We ran r²SCAN on SrAgSi3 (I4mm) (-1.2% biaxial strain in the (110) plane) and found that its electronic density of states near the Fermi level (within about 0.2 eV) is 0.227 states/eV per atom, its ΔE vs. the undeformed cell is 2.154 meV/atom and its average in-plane normal stress (+ tensile, − compressive) is -1.498 GPa.

When TiIrAl3 (P3m1, No. 156) is calculated with r²SCAN+rVV10+SOC, the electronic density of states near the Fermi level (within about 0.2 eV) is 0.527 states/eV per atom.

When LaSc3S4 (Pm-3m, No. 221) is calculated with HSE12 (remark: without LO-TO splitting), the top zone-centre optical mode is 391 1/cm.

We ran r²SCAN on Y3Sc2Al2N7 (R-3m, No. 166) and found that its volume is 12 Å³ per atom.

When CaZn2Sn (Fm-3m) is calculated with r²SCAN, the ΔH_f is -0.2 eV per atom.

We ran r²SCAN+rVV10 on TaNi6In (P-6m2) and found that its electronic density of states near the Fermi level (within about 0.2 eV) is 0.410 states/eV per atom.

When MgZn2S3 (P3m1, No. 156) is calculated with GLLB-SC, the calculated band gap E_g is 4.0 eV.

When HfTi2S6 (R-3, No. 148) is calculated with r²SCAN+D3(BJ), the calculated band gap E_g is 0.5 eV.

When TiMoGe2Si2 (Amm2) (-2% uniaxial strain along [001]) is calculated with PBEsol, the lowest zone-centre optic mode frequency (negative when imaginary) is 134.8 1/cm.

When Ta2Si (ditantalum silicide) (P-3m1, No. 164) (-3% biaxial strain in the (10-10) plane, other dimensions held) is calculated with PBEsol (remark: without LO-TO splitting), the top zone-centre optical mode is 466 1/cm.

When fcc palladium (-0.75% biaxial strain in the (111) plane) is calculated with TPSS, the volume is 15 Å³ per atom. Experimentally, unstrained Pd (Fm-3m) has a volume of 14.75 Å³/atom (diffraction).

We ran DD-PBE0 on ferroelectric LiTaO3 (R3c) (+1.5% uniaxial strain along [0001]) and found that its calculated lowest direct band-gap energy E_dir is 5.787 eV. Experimentally, unstrained LiTaO3 (R3c) has a smallest direct gap of 4.9 eV (298 K).

When CsF2 (I4/mmm, No. 139) (+5.4% shear strain between [110] and [001]) is calculated with AM05, the electronic density of states near the Fermi level (within about 0.2 eV) is 0.594 states/eV per atom and the average band velocity magnitude at E_F is 3.928 10⁵ m/s.

We ran rVV10 on 2H-niobium(IV) sulfide (+2% uniaxial strain along [11-20]) and found that its volume is 20 Å³ per atom.

We ran r²SCAN+SOC on Y2In2Se (C2/m, No. 12) and found that its volume is 26 Å³ per atom.

We ran SOGGA on K3Na3SbAs2H3 (R3, No. 146) and found that its orientationally averaged effective hole mass (harmonic average) is 0.771 m_0.